Calculated properties

NiCu2Au in I-4m2, No. 119; r²SCAN; CIE 1976 lightness 83; a* value -1; CIELAB yellow-blue coordinate b* 4; C*ab 4
La2RuAu in P2/m, No. 10; r²SCAN; 5d orbital population per La atom (occupied states) 2.2; mean energy of the filled lanthanum 5d states measured from the Fermi level -2.32 eV; 4f orbital population per La atom (occupied states) 0.2; mean energy of the filled lanthanum 4f states measured from the Fermi level -1.75 eV; 4d orbital population per Ru atom (occupied states) 7.4; mean energy of the filled ruthenium 4d states measured from the Fermi level -1.83 eV
PtCuAgIn in F-43m, No. 216; r²SCAN; plasma energy 8.09 eV; root-mean-square Fermi velocity 11.5 ×10⁵ m/s; product of electrical resistivity ρ and carrier mean free path λ 8.64 ×10⁻¹⁶ Ω m²
CaScO(AsO4) in C2/c, No. 15; r²SCAN; mean atomic volume 13.0 Å3/atom
Y2Ir5P2 in P4/mmm; r²SCAN; heat of formation -0.97 eV atom⁻¹
CaAg2F8 in C2/c; r²SCAN; electron effective mass along [101] 4.9 mₑ; electron m* (∥ b) 5.7 mₑ
Cr-jarosite KCr3(SO4)2(OH)6; r2SCAN+U; magnetization 0.13 T
Zr2VCo2 in Immm, No. 71; r²SCAN; bulk modulus 165 GPa
CaRh3GaSi in P-6m2; r²SCAN; spectral width of the hyperbolic regime 0.00 eV; mean interband ε″ (800–2500 nm) 26
Y5Pt2Au2 in Cmce, No. 64; r²SCAN; R(450 nm) 46 %; R(550 nm) 57 %; R(633 nm) 60 %; R(650 nm) 60 %
Ag8In2Sn in C2/m, No. 12; r²SCAN; mean Ag Bader volume 18.4 Å3; mean In Bader volume 19.1 Å3; mean Sn Bader volume 20.7 Å3
Zr2Ni3Si5 in Ibam, No. 72; r²SCAN; average Bader charge of Zr 1.61 e; average Bader charge of Ni -1.00 e; average Bader charge of Si -0.04 e
V(C4O4)F·2H2O in P21/c, No. 14; r2SCAN+U+rVV10; effective electron mass at 2° to the a direction 16 mₑ
NH4GdP4O12 in C2/c, No. 15; r²SCAN; mean atomic volume 11.0 Å3/atom [experiment: volume 11.09 Å³/atom (293 K, diffraction)]
NaMgGaF6 in P-31c; r²SCAN; Vzz at the F nucleus 7.78 ×10²¹ V/m²; electric field gradient asymmetry η at the fluorine nucleus 0.60
Ta2Ni9Ag in P4/mmm; r²SCAN; distance between the nearest tantalum and nickel atoms 2.49 angstrom; shortest Ni–Ni bond length 2.54 angstrom; distance between the nearest nickel and silver atoms 2.57 angstrom
Zr2CoIrSb2 in Pm; r²SCAN; mean Zr Bader volume 14.5 Å3; mean Co Bader volume 16.3 Å3; mean Ir Bader volume 24.3 Å3; mean Sb Bader volume 24.9 Å3
La3TiBi5 in P63/mcm, No. 193; r2SCAN+rVV10; heat of formation -0.97 eV atom⁻¹
YZn4 in Cmcm, No. 63; r²SCAN; plasma energy 4.86 eV; root-mean-square Fermi velocity 6.35 ×10⁵ m/s; product of electrical resistivity ρ and carrier mean free path λ 14.5 ×10⁻¹⁶ Ω m²; smallest principal plasma frequency 4.55 eV; maximum plasma frequency 5.01 eV; resistivity–mean free path product along the best axis 13.9 ×10⁻¹⁶ Ω m²
LiMnF4 in P21/c; r2SCAN+U; fully spin-polarised energy range at the top of the valence band 2.08 eV; energy separation between the spin-up and spin-down conduction band minima 1.82 eV
La2CuAu in Amm2; r²SCAN; 5d orbital population per La atom (occupied states) 2.3; mean energy of the filled lanthanum 5d states measured from the Fermi level -1.88 eV; 4f orbital population per La atom (occupied states) 0.2; mean energy of the filled lanthanum 4f states measured from the Fermi level -1.84 eV; 3d orbital population per Cu atom (occupied states) 9.7; mean energy of the filled copper 3d states measured from the Fermi level -3.06 eV
MnTiO3 (manganese(II) titanate) in Cmcm, No. 63; r2SCAN+U; mh* (∥ c) 0.87 mₑ; hole effective mass along a 1.2 mₑ
Ba4Zn3 in I4/mmm; r2SCAN+rVV10; plasma energy 2.71 eV; root-mean-square Fermi velocity 4.16 ×10⁵ m/s; product of electrical resistivity ρ and carrier mean free path λ 29.2 ×10⁻¹⁶ Ω m²; smallest principal plasma frequency 1.91 eV; maximum plasma frequency 3.04 eV; resistivity–mean free path product along the best axis 23.2 ×10⁻¹⁶ Ω m²
K4NaMg3F12 in Im-3m, No. 229; HSE; largest absolute integrated magnetization in any F atomic sphere 0.10 μB